Calculated properties

Fe6PtPd5 (space group P4/mmm, No. 123) was studied in r2SCAN, where its near-Fermi-level density of states (DOS, window half-width ≈ 0.4 eV) equals 0.638 states/eV per atom, its spin polarisation near the Fermi level equals -59.55 % and its maximum spin magnetic moment on a single atom equals 3.231 μB.

Within GFN1-xTB (tight binding), an ultrathin sheet of Mo3Se5S (in-plane strain: +0.75%, biaxial) is found to have a theoretical direct band gap of 1.190 eV.

TiSi (space group Cmmm, No. 65) (uniaxially strained by +2% along [010]) was studied in r2SCAN (remark: without LO-TO splitting), where its highest optical phonon frequency at Γ equals 365 cm^-1.

Within PBE, Sn4Se3S (space group Pm-3m) (+3.6% biaxial strain in the (111) plane) is found to have a mean in-plane stress σ∥ (positive = tensile) of 2.431 GPa.

Al6As5Sb (space group P3m1, No. 156) (+1% (0001) biaxial strain) was studied in PW91, where its theoretical direct band gap equals 0.618 eV.

TaC (space group P6_3/mmc, No. 194) was studied in PBEsol (remark: without LO-TO splitting), where its highest optical phonon frequency at Γ equals 712 cm^-1.

alpha-SnO (space group P4/nmm, No. 129) (+2.4% (001) biaxial strain) was studied in PBE+D3(BJ), where its strain along the (001) plane normal equals -1.775 %.

Within optB88-vdW, B1 ZrN is found to have a near-Fermi-level density of states (DOS, window half-width ≈ 0.2 eV) of 0.344 states/eV per atom, a mean carrier speed at the Fermi energy of 9.916 10⁵ m/s, a G_VRH of 149.4 GPa, a Young's modulus (Voigt–Reuss–Hill average) of 375.0 GPa, a c11 of 544.9 GPa and a c12 of 110.1 GPa. Measurements on it find a shear modulus of 157 GPa (cubic rocksalt), a Young's modulus of 392 GPa (polycrystal, sound velocity), a C11 of 471 GPa (rock salt) and a C12 of 88 GPa (295 K, neutron scattering).

Within r2SCAN, LiMnF3 (space group P6322) (remark: not the ground state) is found to have a total magnetic moment per atom of 1.00 μ_B/atom.

InGaS3 (space group R-3, No. 148) (uniaxially strained by -1.5% along [0001]) was studied in r2SCAN+D3(BJ), where its average volume per atom equals 19.8 A^3/atom.

cubic Laves phase MgZn2 was studied in MACE-MPA-0 (machine-learned potential), where its average volume per atom equals 16.6 A^3/atom. Experimentally, MgZn2 (P63/mmc) has a volume of 16.23 Å³/atom (diffraction).

ScSbSeTe2 (space group P2_1/m, No. 11) (-4.5% (001) biaxial strain) was studied in PBE+D3(BJ), where its average volume per atom equals 27.4 A^3/atom.

2H-InAs (+0.5% (0001) biaxial strain) was studied in r2SCAN, where its elastic strain energy equals 0.500 meV/atom and its mean in-plane stress σ∥ (positive = tensile) equals 0.623 GPa.

Within HSEsol, InGaZnO4 (space group R3m, No. 160) (+1.6% (0001) biaxial strain) is found to have a theoretical band gap of 2.66 eV. In experiments on unstrained InGaZnO4 (R-3m), the band gap is 3.27 eV (powder, optical gap).

NiSi (space group Pmmn) was studied in rev-vdW-DF2 (remark: doubtful: it relaxed to a cell whose proportions differ from the given one's by over 8%; without LO-TO splitting), where its highest optical phonon frequency at Γ equals 405 cm^-1. In the lab, NiSi (Pnma) shows a highest zone-centre phonon of 398 cm⁻¹ (film, Raman scattering at room temperature).

Within PBE, Fe2Co2N (space group P4/mmm, No. 123) (-1.2% (001) biaxial strain) (remark: doubtful) is found to have a spin polarisation near the Fermi level of -41.47 %.

Within PBE+D3(BJ), W3MoS7Se (space group P3m1) (+1% biaxial strain in the (0001) plane) is found to have an average volume per atom of 18.0 A^3/atom.

Within PBEsol, CuInTe2 (space group R-3m, No. 166) is found to have a heat of formation of -0.12 eV/atom. Experiment gives CuInTe2 (I-42d) a formation enthalpy of -107.1 kJ/mol, or -0.2775 eV/atom.

Al3PAs2 (space group P3m1) (on the lattice of Ga3PAs2) was studied in rSCAN, where its theoretical band gap equals 1.71 eV.

An ultrathin sheet of SnZnTe2 (in-plane strain: -1.5%, biaxial) was studied in PBE, where its directional harmonic mean hole mass ⟨1/mh*⟩⁻¹ equals 0.187 m_0, its elastic strain energy equals 3.542 meV/atom and its mean in-plane 2D stress (positive = tensile) equals -0.946 N/m.

GeSi2O6 (space group C222, No. 21) was studied in rSCAN, where its electron band mass equals 0.54 m_0.

Within PBEsol, Mg3SeTe2 (space group Imm2, No. 44) is found to have a theoretical band gap of 2.05 eV.

Cd2HgS3 (space group Imm2, No. 44) (-0.75% (001) biaxial strain) was studied in PBE, where its theoretical direct band gap equals 0.608 eV.

SiGe (space group Pmma) (-1% biaxial strain in the (100) plane) was studied in HSEsol, where its theoretical direct band gap equals 0.962 eV.